| formula | symmetry | functional | result | lab value |
|---|---|---|---|---|
| BaAuO2 | No. 194 | r²SCAN | Vzz(Ba) 15.5 ×10²¹ V/m²; asymmetry parameter of the electric field gradient at Ba 0.00; absolute value of the nuclear quadrupole coupling constant of barium 88.2 MHz; highest nuclear quadrupole resonance frequency of barium 44.1 MHz; Vzz(O) 4.60 ×10²¹ V/m²; asymmetry parameter of the electric field gradient at O 0.01 | - |
| Ca2Pt7 | No. 166 | r²SCAN | real permittivity ε′ at 633 nm -12; imaginary permittivity ε″ at 633 nm 21 | - |
| NiCuGa4 | No. 140 | r²SCAN | bulk modulus B 109 GPa | - |
| AuGa5Te8 | P-42m | r²SCAN+rVV10 | energy offset between the first and second valence bands 0.00 eV | - |
| TaWNi14 | P4/mmm | r²SCAN | formation energy -0.07 eV atom⁻¹ | - |
| CaNbPd6 | No. 123 | r²SCAN | bulk modulus B 147 GPa | - |
| Ti5CuZn4 | No. 51 | r²SCAN | bulk modulus B 116 GPa | - |
| Tl5AtCl4 | No. 12 | r²SCAN shifted to the HSE06 gap + SOC | refractive index n (λ → ∞) 2.34; high-frequency dielectric constant 5.49; refractive index n (λ = 589 nm) 2.62; double refraction at long wavelengths 0.011; refractive-index anisotropy at 589 nm 0.012; photon energy at which the direct absorption coefficient reaches 1 μm⁻¹ 2.31 eV | - |
| YSbSe3 | No. 11 | r²SCAN+rVV10 shifted to the HSE06 gap | calculated onset energy in excess of the band gap Eg 0.42 eV; photon energy at which the direct absorption coefficient reaches 10 μm⁻¹ 2.54 eV; optical absorption coefficient for vertical transitions at a wavelength of 589 nm 3.6 per μm; ideal solar cell efficiency for a 0.5 μm thick absorber with direct absorption only 19.4 % | - |
| C16H12O9 | P-1 | r²SCAN+rVV10 | volume per atom 9.8 Å^3/atom | - |
| Ca4AuSn3 | Pmm2 | r²SCAN | free-carrier plasma frequency 2.59 eV; Fermi velocity vF (rms) 3.60 ×10⁵ m/s; product of electrical resistivity ρ and carrier mean free path λ 29.2 ×10⁻¹⁶ Ω m²; minimum plasma frequency 1.37 eV; largest intraband plasma frequency 3.46 eV; ρ × λ (best axis) 17.1 ×10⁻¹⁶ Ω m² | - |
| C14H19N2O2 | No. 9 | r²SCAN+rVV10 | hole mass parallel to the c-axis 15 mₑ | - |
| sodium niobate | No. 62 | r²SCAN | volume per atom 11.7 Å^3/atom | NaNbO3 (Pbcm): volume = 11.92 Å³/atom (diffraction) |
| Cu2HgGeTe2S2 | No. 42 | r²SCAN | bulk modulus B 58 GPa | - |
| Nb3In | Cmcm | r²SCAN | real permittivity ε′ at 633 nm -0.32; imaginary permittivity ε″ at 633 nm 25 | - |
| Cs4Sb2S5 | Cm | r²SCAN+rVV10 | calculated minimum vertical band gap in the presence of SOC 2.60 eV | - |
| TiNb2Pd | No. 216 | r²SCAN | nearest-neighbour Nb–Nb distance 2.78 Å; nearest-neighbour bond length d(Ti–Nb) 2.78 Å; nearest-neighbour bond length d(Ti–Pd) 2.78 Å | - |
| V6RhPt | No. 200 | r²SCAN | elastic shear modulus 111 GPa; modulus of elasticity 288 GPa; Poisson ratio (ν) 0.30; crystallographic density Dx 9.26 g cm⁻³; hydrostatic bulk modulus 235 GPa; universal anisotropy 0.27 | - |
| KCe2PaO6(O2) | No. 10 | r²SCAN + SOC | r2SCAN band gap with spin-orbit coupling 1.33 eV | - |
| hcp Eu | P63/mmc | r²SCAN | visible transmittance T_vis at a film thickness of 10 nm 36 %; width of the hyperbolic region 0.00 eV; avg. Im ε_inter for λ from 800 to 2500 nm 22 | - |
| C24H34N4O6 | No. 2 | r²SCAN+rVV10 | energy above the hull (EAH) 119 meV/atom; E_coh 4.72 eV atom⁻¹; crystallographic density Dx 1.42 g cm⁻³ | - |
| W2Mo9 | C2/m | r²SCAN | avg. Im ε_inter for λ from 800 to 2500 nm 20 | - |
| Zr5Nb2 | No. 139 | r²SCAN | volume per atom 21.8 Å^3/atom | - |
| KEuS2 | No. 166 | r²SCAN+rVV10 | density of states at the Fermi level 0.66 per eV per atom | - |